iron monoboride in I41/amd by PBEsol => mean density of states in a window of roughly ±0.4 eV centred on E_F 0.699 states/eV per atom, spin polarization near the Fermi level -59.73 %, highest spin moment of any atom 1.353 μB [lab value: FeB (Pnma): ordered moment 1.1 μB (for Fe, 4 K, magnetisation)]
Al1 Ga2 Ni4 Y1 in R-3m, (10-10) surface plane, film thickness 3.5 Å by PBEsol => average nearest-neighbor distance 2.347 Å, distance between the top and bottom atomic planes of the slab 3.625 Å, closest atom–atom distance 2.232 Å